Computed values

Calculations on ordered Zr$_{0.5}$Ti$_{0.5}$O$_2$ in C2/m (+2.4% [010] uniaxial strain, lateral dimensions fixed) with MACE-MPA-0+D3(BJ) (machine-learned potential) yield an energy relative to the unstrained cell of 5.907 meV/atom and a uniaxial stress, positive in tension of 5.665 GPa.

With PET-OMat-S (machine-learned potential), we obtain for MnMgGe in P4/nmm (-2.25% [001] uniaxial strain, lateral dimensions fixed) an energy relative to the unstrained cell of 3.798 meV/atom and a uniaxial stress, positive in tension of -3.473 GPa.

Calculations on Sb$_3$Al$_2$N$_2$P$_3$ in R3m (at a pressure of 2.5 GPa) with LAK yield a calculated band gap of 0.0 eV.

Calculations on YSc2In2N5 in Immm (-2% biaxial strain in the (100) plane) with PBEsol yield a calculated band gap of 1.2 eV.

Calculations on Nb3Si in Pm-3m with PBEsol yield a density of states within about 0.2 eV of the Fermi level of 1.032 states/eV per atom.

Calculations on AlInNSb in R3m (under biaxial strain of +2% in the (0001) plane, other dimensions fixed) with LDA yield a density of states within about 0.2 eV of the Fermi level of 0.247 states/eV per atom and a mean in-plane stress, positive in tension of 2.974 GPa.

Calculations on Au2ZnSiS4 in I-42m with r2SCAN yield an electron effective mass of 0.15 m_e.

As measured, MoSe1.5Te0.5 (alloy, P63/mmc) has an optical gap of 1.42 eV (1 layer, photoluminescence peak). Calculations on ordered MoSe$_{1.5}$Te$_{0.5}$ in P3m1 (+1.6% biaxial strain parallel to (0001)) with rev-vdW-DF2 yield a calculated smallest direct gap of 0.891 eV.

With TASK, we obtain for Mg$_2$SO in P4/mmm (-1% biaxial strain parallel to (001)) a calculated band gap of 5.5 eV.

With PBEsol, we obtain for HgCdMgSe$_3$ in P3m1 a bulk modulus of 50 GPa.

Calculations on a two-dimensional (2D) nanosheet of NbVO$_4$ with PBEsol (remark: doubtful: it includes the strain energy of another functional's geometry) yield a formation energy of -2.2 eV/atom.

Calculations on MoSeTe in Pm (uniaxial [001] strain of +0.5%) with rev-vdW-DF2 yield an energy relative to the unstrained cell of 0.035 meV/atom and a uniaxial stress, positive in tension of 0.218 GPa.

Calculations on CdZn2O3 in Imm2 (+1.5% biaxial strain in the (001) plane, other dimensions held) with PET-MAD-S 1.6 (machine-learned potential) yield an energy relative to the unstrained cell of 4.879 meV/atom and a mean in-plane stress, positive in tension of 3.857 GPa.

With PBEsol, we obtain for HfO$_2$ in Pca2$_1$ (shear strain of +4.5% between the [100] and [010] directions) an electron effective mass of 1.76 m_e.

Calculations on TaLaO$_4$ in Cmc2$_1$ (+1.5% biaxial strain parallel to (001)) with HSE06@PBE yield a calculated smallest direct gap of 5.235 eV.

With PBEsol, we obtain for In$_3$ScO$_6$ in R3 (uniaxial [11$\bar{2}$0] strain of +2%) (remark: doubtful) a hole mass (harmonic mean over directions) of 1.905 m_e.

With LAK, we obtain for ScB2N3 in Fmm2 an electron effective mass of 0.56 m_e.

Experimentally, unstrained SiO2 (P6222) has a volume of 13.23 Å³/atom (diffraction). With PET-OMAD-S (machine-learned potential), we obtain for beta-quartz SiO$_2$ (uniaxial [11$\bar{2}$0] strain of -1%) a volume of 14 Å³/atom.

Calculations on Nb$_3$Al$_3$N$_8$ in P$\bar{6}$ with PBE yield a hole mass (harmonic mean over directions) of 1.398 m_e.

In the lab, unstrained WCaBa2O6 (I4/m) shows an optical gap of 3.6 eV (at room temperature, from the onset of optical absorption). With PBEsol, we obtain for WCaBa$_2$O$_6$ in I4/m (-1.5% biaxial strain parallel to (110)) a calculated band gap of 2.9 eV.

Calculations on PbBaCs$_2$Br$_6$ in P4/mmm with MACE-MPA-0+D3(BJ) (machine-learned potential) yield a lowest optical phonon at the zone centre (negative if imaginary) of -34.05 cm⁻¹.

Calculations on TiMo3S8 in P-6m2 with PBE+D3(BJ) yield a volume of 17 Å³/atom.

With PW91, we obtain for WHfO$_5$ in Amm2 a calculated band gap of 0.0 eV.

Calculations on Ge7C in P-43m with LDA (remark: doubtful: it includes the strain energy of another functional's geometry) yield a formation energy of 0.3 eV/atom.

Calculations on B3PAsSb in Imm2 with MACE-MPA-0 (machine-learned potential) yield a formation energy of 0.1 eV/atom.

Calculations on HfSSe in P3m1 (+0.5% biaxial strain parallel to (0001)) with MS2 yield a calculated smallest direct gap of 1.772 eV.

Calculations on VScCa$_2$O$_6$ in I4/m (-1% biaxial strain parallel to (001)) with PBE yield an electron effective mass of 1.02 m_e.

With revPBE, we obtain for HgNiLaSi in Cmmm (under biaxial strain of +2% in the (001) plane, other dimensions fixed) a density of states within about 0.2 eV of the Fermi level of 0.705 states/eV per atom.

With PBE, we obtain for D022 Al$_3$Ta (+2% [001] uniaxial strain, lateral dimensions fixed) (remark: without LO-TO splitting) a highest zone-center phonon of 345 cm-1.

With RPBE, we obtain for Ta$_3$HfC$_4$ in Pm$\bar{3}$m (at a pressure of 7.5 GPa) a volume of 11 Å³/atom.

Calculations on Ga$_3$In$_3$As$_5$Sb in Pm with PBE (remark: doubtful) yield an elastic Debye temperature of 243.5 K.

Calculations on AlCuRu in I4mm with PBEsol yield a lattice constant a of 2.984 Å, a lattice constant c of 8.659 Å, a density of 8.254 g/cm³ and a mean distance to the nearest neighbour of 2.535 Å.